Calculations on rhombohedral CsClF₆ [R3̄m] with mBEEF yield a volume of 17.9 Å³ per atom. Calculations on stannite Cu₂ZnGeS₄ [I4̄2m] with PBEsol yield a volume of 18.2 Å³ per atom. With r²SCAN, we obtain for Ag2Zn2AlGaTe6 [P1] (at 1.5 GPa) a volume of 29.2 Å³ per atom. With HSE06+D3, we obtain for LaHAt2 [P63/mmc] a volume of 31.9 Å³ per atom. Calculations on ZrNb3C3 [R3m] with MS0 yield a volume of 12.9 Å³ per atom. With PET-MAD-S 1.6 (machine-learned potential), we obtain for orthorhombic GeSiO₄ [Cmmm] a volume of 8.5 Å³ per atom. With r²SCAN, we obtain for rhombohedral Rb₂InBiCl₆ [R3] a volume of 35.2 Å³ per atom. In experiments on unstrained InP (F-43m), the volume is 25.27 Å³/atom (diffraction). With r2SCAN+D3(BJ)-ATM, we obtain for ZB InP (+1.6% uniaxial strain parallel to [110]) a volume of 25.7 Å³ per atom.